evGW@r2SCAN run on AlScZnSe3Te (P1), using the ZnGaAlSe3Te cell parameters finished: calculated band gap = 3.17 eV
DFT-HSE06 run on SnMgK2Se4 (I-4) finished: calculated band gap = 2.81 eV
rVV10 run on ordered ReS1.5Te0.5 (Pm) finished: calculated band gap = 0.00 eV
mBJ run on In3PAsSb (C2221) finished: calculated band gap = 0.63 eV
revM11 run on 3R-CuLaO2 finished: calculated band gap = 9.46 eV
DFT-HSE06 run on SnOs2Ti (Fm-3m), using the TiOs2Ge cell parameters (remark: doubtful) finished: calculated band gap = 0.51 eV
LDA (VWN) run on SnTa2 (P63/mmc) finished: calculated band gap = 0.00 eV
DFT-HSE06 run on Sc4Ga3N7 (R-3m), on the lattice of Sc4In3N7 finished: calculated band gap = 1.39 eV
PBE0-1/3 run on SnInCuTe3Se (P1) finished: calculated band gap = 2.36 eV
HISS run on Al2AuAgSe4 (I-4), using the AgAuGa2Se4 cell parameters finished: calculated band gap = 2.17 eV
DFT-r2SCAN run on ordered Cd0.5Zn0.5S (P-4m2), P = 1 GPa finished: calculated band gap = 1.97 eV
DFT-PBEsol run on In2ZnCu3Hf3Mg3 (Imm2) finished: calculated band gap = 0.00 eV
BLYP run on rock salt barium oxide finished: calculated band gap = 2.40 eV; vs expt.: band gap = 4.2 eV (single crystal)
DFT-HSE06 run on Au2ScLuO6 (P2/m) finished: calculated band gap = 1.60 eV
DFT-HSE06 run on CuYTe2 (P-3m1) finished: calculated band gap = 0.95 eV; vs expt.: band gap = 0.6 eV (low-temperature trigonal, ceramic)
SG4 run on SnW (I4/mmm) finished: calculated band gap = 0.00 eV
HSE03 run on gallium(III) sulfide (Ga2S3) (Imm2) finished: calculated band gap = 2.40 eV; vs expt.: Ga2S3 (Cc): band gap = 3.2 eV
TM run on Sr2SiF8 (C2/m), ε_[001] = +2%, uniaxial finished: calculated band gap = 6.51 eV
DFT-PBEsol run on SnCoIn2 (P63/mmc) finished: calculated band gap = 0.00 eV
DFT-HSE06 run on Ga2MgTeSe3 (P1) finished: calculated band gap = 2.59 eV
DFT-HSE06 run on CuRu2 (P63/mmc) finished: calculated band gap = 0.00 eV
vdW-DF-cx run on ordered MgVI1.5Br2.5 (Cm) (remark: not the ground state) finished: calculated band gap = 1.01 eV
DFT (LDA) run on ordered Mg0.75Zn0.25Se0.25Te0.75 (R3m) (remark: doubtful: the result may owe much to the strain of another method's geometry) finished: calculated band gap = 1.31 eV
optB86b-vdW run on TlAgTe (P-6m2) finished: calculated band gap = 0.00 eV
SG4 run on LaAl3 (Pm-3m) finished: calculated band gap = 0.00 eV
r2SCAN0 run on BiMgNa (F-43m) finished: calculated band gap = 1.49 eV
DFT-HSE06 run on TeO3 (R-3c), at 8 GPa finished: calculated band gap = 3.32 eV; vs expt.: TeO3 (R-3c) at ambient pressure: band gap = 3.1 eV (reanalysis of a published diffuse reflectance spectrum)
optB88-vdW run on InP (P42/mnm) finished: calculated band gap = 0.43 eV; vs expt.: InP (sphalerite, F-43m): band gap = 1.35 eV (at Γ)
mBJ run on SnPb3SSe2Te (Pmm2) finished: calculated band gap = 0.42 eV
TM run on ZrPdCuSn (F-43m) finished: calculated band gap = 0.00 eV
r2SCAN+D3(BJ) run on Ga2In2Ba (I4/mmm), +3.6% biaxial strain parallel to (110) finished: calculated band gap = 0.00 eV
TASK run on CdAg2GeTe2Se2 (C2) finished: calculated band gap = 0.68 eV